Simulation summary

When AgCu2AsS4 (Pmn21) is calculated with HSE06+D3, the volume per atom is 19 Å^3/atom.
When a Pt$_{2}$Cu(0001) slab (No. 164) (slab: large) is calculated with RPBE, the E$_{ad}$ of O using RPBE is 2.02 eV, the RPBE E$_{ad}$(OH) is 1.39 eV and the energy of adsorption of O minus that of OH using the Hammer–Hansen–Nørskov revised PBE (RPBE) functional is 0.63 eV.
When SrMnO3 (Pnma) is calculated with r2SCAN, the incompressibility is 85 GPa. When SrMnO3 (4-layer polytype, P63/mmc) is measured, the bulk modulus is 115.6 GPa (powder, synchrotron XRD in diamond anvil cell).
We ran r2SCAN on Mo$_{4}$PdAu (No. 51) and found that its volume per atom is 16 Å^3/atom.
We ran PBEsol on Mg$_{2}$Zr$_{7}$C$_{3}$N$_{6}$ (No. 162) and found that its ΔE$_{f}$ is -1.4 eV/atom.
When a (010)-oriented surface of mercury hydroxyfluoride (Hg(OH)F) (No. 19) is calculated with band alignment in G0W0 (on r²SCAN's bands), the G₀W₀ ionisation potential (IP) is 8.40 eV.
When Ca2PbZrO6 (R3) is calculated with r2SCAN, the shear modulus is 54 GPa and the Young's modulus E is 141 GPa.
We ran learned potential, on a structure that it relaxed and DFT didn't on a Fe$_{3}$Te$_{4}$(111) slab (No. 227) (slab: large) and found that its hydrogen adsorption energy predicted by a machine-learning interatomic potential on a structure optimised by the potential rather than by DFT is 0.27 eV.
When the (0001) surface of CoRuPd (R-3m) is calculated with r2SCAN, the adsorption energy of intact H$_{2}$O (r²SCAN) is -0.30 eV.
When Y$_{2}$C$_{2}$Te (No. 141) is calculated with r²SCAN+rVV10, the incompressibility is 84 GPa.
We ran r²SCAN+rVV10 on RbTm$_{5}$S$_{8}$ (No. 12) and found that its shear modulus is 26 GPa and its Young's modulus E is 65 GPa.
When the H$_{i}$ defect in Cd$_{3}$Sb$_{2}$I$_{6}$ (No. 164) is calculated with r²SCAN+rVV10, against HSE06's band edges, the H⁺ interstitial formation energy at the valence band edge is 1.03 eV.
We ran HSE06 on wurtzite manganese monotelluride and found that its net magnetic moment μ is 0.0 μ_B/atom.
When In$_{4}$Al$_{3}$N$_{7}$ (No. 143) is calculated with r²SCAN+rVV10, the density ρ is 5.82 g/cm^3, the energy above the convex hull of competing phases is 28 meV atom⁻¹ and the energy of cohesion is 4.73 eV/atom.
When Pb$_{4}$Ho$_{3}$InO$_{14}$ (No. 166) is calculated with r2SCAN, the volume per atom is 14 Å^3/atom.
When SrLa3Cr2Ru2O12 (P1) is calculated with r2SCAN, the largest site-resolved magnetic moment is 2.28 Bohr magnetons, the magnetization is 0.15 T, the absolute value of the spin polarization at E$_{F}$ is 100 % and the energy by which FM order is favored over the best competing order is 13.4 meV per magnetic atom.